Calculations on V5B2C (I4/mcm) with HSE yield a compression modulus of 296 GPa.
With DD-r2SCANH, we obtain for the neutral Cu_i defect in CsKMg2Sb2 (#99) (24-atom cell) a computed largest gap near EF of 0.904 eV, a computed occupied-unoccupied gap of 0.591 eV, a total spin moment ms of the cell of 0.996 μ_B and a largest atomic spin magnetic moment of 0.130 μ_B.
Calculations on the Sn_Ir defect in CsBaIrH6 (#216) (1 in 8) with GGA-PBEsol yield a total spin moment ms of the cell of 1 μ_B and a largest atomic spin magnetic moment of 0.020 μ_B.
With GGA-PBEsol, we obtain for the (100) surface of BaPt2Al2 (P4/nmm) (6.6 Å film) (remark: doubtful) a N(E) within ~0.2 eV of EF of 0.394 states/eV per atom.
With DFT-LDA, we obtain for V2ReMoS8 (#25) a N(E) within ~0.4 eV of EF of 0.309 states/eV per atom.
With rev-vdW-DF2, we obtain for a two-dimensional (2D) nanosheet of GeSbSe (#12) (1 layer) (remark: doubtful: the gap is so narrow that the bands may be crossed or inverted) a computed energy gap of 0.14 eV.
With HSE, we obtain for the (010) surface of Ca2PbSnO6 (P21/c) (5.8 Å film) a computed energy gap of 2.82 eV.
Calculations on the neutral V_S defect (next to 2 Cu and 2 Pt) in PtCuPS2 (#36) (30-atom cell, from the pure elements) with GAM (remark: doubtful: it includes the strain energy of another functional's geometry) yield a defect formation enthalpy ΔHf of 1.01 eV.
Calculations on the neutral Sr_i defect in SrGa2O4 (#122) (28-atom cell, from the pure elements) with MACE-MPA-0 (machine-learned potential) yield a defect formation enthalpy ΔHf of 2.05 eV.
Calculations on Zn2Ta3NbN8 (R-3m) with GGA-PBEsol yield a GH of 119.0 GPa, an E_Hill of 302.3 GPa, a maximum zone-centre vibrational frequency of the computational cell of 738.0 cm^-1, a νH of 0.271, a longitudinal wave velocity of the polycrystalline aggregate of 6.530 km s⁻¹ and a polycrystalline transverse sound velocity of 3.662 km s⁻¹.
With r2SCAN+D3(BJ), we obtain for 6H-PbI2 an a-axis length of 4.581 Å, a c-axis lattice parameter of 21.28 Å, a density ρ of 5.936 g/cc, a ⟨dNN⟩ of 3.242 Å and an average spacing between neighboring layers of 7.094 Å. Measurements on PbI2 (P3m1) find a = 4.557 Å (10-layer polytype, X-ray diffraction). Measurements on PbI2 (P-3m1) find a density of 6.2 g/cm³ (300 K).
Calculations on the Cd_Au defect in Ta4AuSiC2 (#187) (1 in 4) with r²SCAN yield a N(E) within ~0.4 eV of EF of 0.396 states/eV per atom.
Calculations on MgRuGa (I4mm) with PET-MAD-S 1.6 (machine-learned potential) yield an E_form of -0.29 eV/atom.
Calculations on the (110) surface of RhCo2Ni2Al5 (P4/mmm) (8.1 Å film) with HSE yield a net spin moment of 0.25 μB per atom.
With MACE-MPA-0 (machine-learned potential), we obtain for Ti2PdSi2 (P4/mbm) an E_form of -0.76 eV/atom.
Calculations on the Ge_As defect in Al2PAs (#115) (1 in 8) with r²SCAN yield an a-axis length of 3.924 Å, a c-axis lattice parameter of 11.28 Å, a mean dopant–neighbour distance over the 4 closest atoms of 2.470 Å and an atomic volume change ΔΩ/Ω0 of 0.315 %.